First-principles data

elemental tin (P63/mmc) was studied in PET-OMAD-S (machine-learned potential), where its elastic stiffness c44 equals 15.55 GPa, its isotropic Poisson ratio (VRH) equals 0.316, its calculated Vickers hardness (empirical relation) equals 2.623 GPa, its longitudinal wave velocity of the polycrystalline aggregate equals 3.373 km s⁻¹, its shear sound speed (polycrystalline) equals 1.751 km s⁻¹ and its elastic-constant Debye temperature TD equals 178.7 K. In the lab, Sn (I41/amd) shows a Vickers hardness of 5 kgf/mm² (typical value), a longitudinal speed of sound of 3380 m/s (293 K) and a transverse speed of sound of 1.67 km/s (polycrystal, 295 K). In the lab, Sn (phase not stated) shows a Debye temperature of 195 K (0 K, calorimetric, low-temperature limit). In the lab, Sn (tetragonal, I41/amd) shows a Poisson's ratio of 0.33 (298 K).

BGaP2 (R3m) was studied in PET-MAD-S 1.6 (machine-learned potential), where its elastic stiffness c44 equals 75.59 GPa, its isotropic Poisson ratio (VRH) equals 0.208, its calculated Vickers hardness (empirical relation) equals 12.24 GPa, its longitudinal wave velocity of the polycrystalline aggregate equals 7.646 km s⁻¹, its shear sound speed (polycrystalline) equals 4.641 km s⁻¹ and its elastic-constant Debye temperature TD equals 609.6 K.